Mg2S3Zn (P-3m1)
functional: PBE
static εr: 30.8

C (carbon) (Fd-3m)
functional: LAK
remark: without LO-TO splitting
ω_max(Γ): 1339 1/cm
observed: highest zone-centre phonon = 1332 cm⁻¹ (diamond, single crystal, Raman)

Ruddlesden-Popper HfO4Sr2 (I4/mmm)
functional: LDA
average volume per atom: 14.5 Å3/atom

Al2In3NSb4 (R3m)
functional: PBEsol
average volume per atom: 28.5 Å3/atom

CdEu3O4 (Pm-3m)
functional: PBEsol
magnetic moment per atom: 2.57 μB per atom

Mn2SeTe (C222), -2% uniaxial strain along [001]
functional: PBEsol
calculated Eg: 0.83 eV
observed: Mn2SeTe (alloy, P63mc): band gap = 2.7 eV (film, UV-visible optical transmission)

Al5GaP6 (Cm), uniaxial strain ∥ [010]: -0.8%
functional: PBEsol
remark: doubtful
electron effective mass: 0.33 m_e

Al2LaO6Y (P4/mmm), under an applied pressure of 20 GPa
functional: PBEsol
lattice parameter a: 3.628 angstrom
c-axis length: 7.249 angstrom
crystallographic density Dx: 6.575 g cm⁻³
average nearest-neighbor distance ⟨dNN⟩: 1.954 angstrom
shortest center-to-vertex distance in the La coordination polyhedron: 2.565 angstrom
longest La bond length in the first coordination shell: 2.601 angstrom

wurtzite zinc monoxide, ε_biax = +1.5% in the (11-20) plane
functional: PBE
average volume per atom: 12.6 Å3/atom
observed: unstrained ZnO (P63mc): volume = 11.90 Å³/atom (293 K, diffraction)

HfP2S6 (Fdd2), ε_biax = -0.5% in the (001) plane
functional: HSE06@PBE
calculated direct band gap: 3.484 eV

Si5Sn (P3m1)
functional: LDA
bulk modulus B: 83 GPa

MnNbAs2 (P-3m1), -2% biaxial strain in the (0001) plane
functional: MACE-MPA-0 (machine-learned potential)
energy relative to the unstrained structure: 3.274 meV per atom
⟨σ∥⟩ (tension positive): -1.686 GPa

La2MoN2O2 (P-6m2), at 20 GPa
functional: LDA
remark: doubtful
density of states N(E) averaged over approximately EF ± 0.2 eV: 0.512 states/eV per atom
largest local spin magnetic moment μ_spin: 0.000 Bohr magnetons

SeTe (P3221), ε_biax = -1.6% in the (0001) plane
functional: PBE+D3(BJ)
remark: without LO-TO splitting
ω_max(Γ): 178 1/cm

GaAl5N6 (P31m)
functional: SevenNet-l3i5 (machine-learned potential)
lowest zone-center optical phonon frequency (negative if imaginary): 200.6 1/cm

GeO8Si2Zr (P2/m), ε_biax = -2% in the (100) plane
functional: PBE
electron effective mass: 0.74 m_e

As3IZn2 (C2/c), uniaxial strain ∥ [010]: -1.5%
functional: PBE+D3
calculated Eg: 0.99 eV

BaPCl (Cc), -3% biaxial strain in the (001) plane
functional: r2SCAN
longest Cl bond length in the first coordination shell: 2.245 angstrom
ε⊥ (normal to the (001) plane): 2.697 %

HfTe2 (hafnium(IV) telluride) (P-3m1), ε_biax = -2% in the (0001) plane
functional: rev-vdW-DF2
lowest zone-center optical phonon frequency (negative if imaginary): 94.89 1/cm

Cd2AsI (R-3m), +1% biaxial strain in the (10-10) plane
functional: PBEsol
lattice parameter a: 4.123 angstrom
c-axis length: 21.22 angstrom
crystallographic density Dx: 6.740 g cm⁻³
average nearest-neighbor distance ⟨dNN⟩: 2.857 angstrom
shortest center-to-vertex distance in the I coordination polyhedron: 3.188 angstrom
longest I bond length in the first coordination shell: 3.253 angstrom

Si4TiZr (F222), uniaxial strain ∥ [100]: -2.4%
functional: PBE
average volume per atom: 15.3 Å3/atom

HfMo2N4Zr (P-6m2), ε_biax = -2% in the (0001) plane
functional: PBE
lattice parameter a: 2.905 angstrom
c-axis length: 23.67 angstrom
crystallographic density Dx: 9.938 g cm⁻³
average nearest-neighbor distance ⟨dNN⟩: 2.191 angstrom
shortest center-to-vertex distance in the Hf coordination polyhedron: 2.311 angstrom
longest Hf bond length in the first coordination shell: 2.311 angstrom

ZnSiO3 (zinc metasilicate) (C2/m)
functional: PBE
lattice parameter a: 12.29 angstrom
b-axis length: 2.851 angstrom
c-axis length: 5.816 angstrom
crystallographic density Dx: 4.792 g cm⁻³
average nearest-neighbor distance ⟨dNN⟩: 1.775 angstrom
β (conventional cell): 105.8 deg
observed: ZnSiO3 (ilmenite, R-3): density = 5.253 g/cm³ (X-ray density, powder X-ray diffraction)

Al3As2BP2 (P3m1)
functional: LDA
hole effective mass mh* harmonically averaged over directions: 0.291 m_e

Co2NiRu2Si10 (Cm)
functional: BLYP
density of states N(E) averaged over approximately EF ± 0.4 eV: 0.351 states/eV per atom

AgAl (C2/m), ε_biax = -1% in the (100) plane
functional: PBE+D4
average volume per atom: 16.3 Å3/atom
observed: unstrained AgAl (R-3m): volume = 17.18 Å³/atom (diffraction)

ZrHfGeN (R3m), +1.5% uniaxial strain along [0001]
functional: PBEsol
average volume per atom: 15.4 Å3/atom

cubic perovskite CsCaF3 (Pm-3m)
functional: PBE0@PBE
calculated direct band gap: 10.06 eV

Ca3F8Pb (Cmmm), ε_biax = +3% in the (001) plane
functional: GLLB-SC
calculated direct band gap: 7.942 eV

Ga2AlP3 (P3m1), +1.2% uniaxial strain along [1-100]
functional: GW (G0W0@PBE)
calculated Eg: 2.06 eV

AlB6Sb7 (Cm), +2.4% [100] uniaxial strain, lateral dimensions fixed
functional: PBE
energy relative to the unstrained structure: 5.696 meV per atom
tension-positive uniaxial stress: 3.805 GPa

Ni2PdPtSi4 (Pm), ε_biax = -1.2% in the (010) plane
functional: PBE
average volume per atom: 13.7 Å3/atom